Computed values

We ran r2SCAN meta-GGA on Ac<sub>3</sub>AlN (Pm-3m) and found that its formation energy is -0.69 eV/atom.
We ran r2SCAN meta-GGA on ThPt<sub>2</sub>Si<sub>2</sub> (P4/nmm) and found that its formation energy is -1.19 eV/atom.
We ran r2SCAN meta-GGA on Hf4Nb3Pt (P4/mmm) and found that its formation energy is -0.21 eV/atom.
When Na<sub>4</sub>BaBi<sub>2</sub>Te (P4/mmm) is calculated with r²SCAN+rVV10, the formation energy is -0.83 eV/atom.
When GdReMnH<sub>7</sub> (R3m) is calculated with r2SCAN meta-GGA, the formation energy is -0.24 eV/atom.
We ran DFT (PBEsol) on CaZn<sub>2</sub>Ge<sub>2</sub> (I4/mmm) and found that its formation energy is -0.35 eV/atom.
We ran r²SCAN+rVV10 on NaAuS2 (C2/m) and found that its formation energy is -0.58 eV/atom.
We ran r2SCAN meta-GGA on ZnHf(CN<sub>2</sub>)<sub>3</sub> (P-6c2) and found that its formation energy is -0.38 eV/atom.
We ran r2SCAN meta-GGA on SrSi<sub>6</sub>N<sub>8</sub> (Imm2) and found that its formation energy is -1.30 eV/atom.
We ran HSE06 hybrid DFT on CaB<sub>3</sub>C<sub>4</sub>N (Amm2) and found that its formation energy is -0.46 eV/atom.
In the lab, Mg2Si (Fm-3m) shows a formation enthalpy of -0.23 eV/atom. When anticotunnite magnesium silicide is calculated with r2SCAN meta-GGA, the formation energy is -0.12 eV/atom.
We ran r2SCAN meta-GGA on HfNbB<sub>4</sub> (Immm) and found that its formation energy is -0.92 eV/atom.
We ran r2SCAN meta-GGA on LuScS2 (Pmmn) and found that its formation energy is -2.09 eV/atom.
We ran r²SCAN+rVV10 on Ra<sub>2</sub>Pd<sub>3</sub> (Immm) and found that its formation energy is -0.47 eV/atom.
We ran r²SCAN+rVV10 on In3SbTe (I41md) (no spin) and found that its formation energy is -0.17 eV/atom.
When In<sub>3</sub>PbBi (I4mm) is calculated with r2SCAN meta-GGA, the formation energy is 0.16 eV/atom.
When KBa<sub>2</sub>NH<sub>2</sub> (R-3m) is calculated with r²SCAN+rVV10, the formation energy is -0.59 eV/atom.
We ran r²SCAN+rVV10 on TlBi (Pm-3m) and found that its formation energy is 0.10 eV/atom.
We ran DFT (PBEsol) on Mg2Rh (I4/mmm) and found that its formation energy is -0.37 eV/atom.
When AgMgCl<sub>3</sub> (R-3) is calculated with vdW-DF3-opt2, the formation energy is -1.46 eV/atom.
We ran r2SCAN meta-GGA on CaNiAsH (P3m1) and found that its formation energy is -0.73 eV/atom.
When Rb<sub>3</sub>NbS<sub>4</sub> (Pnma) is calculated with r²SCAN+rVV10, the formation energy is -1.47 eV/atom.
When FrMgF<sub>3</sub> (Pm-3m) is calculated with HSE06 hybrid DFT, the formation energy is -3.19 eV/atom.
We ran r2SCAN meta-GGA on theta-CuGa2 (P4/mmm) and found that its formation energy is -0.08 eV/atom.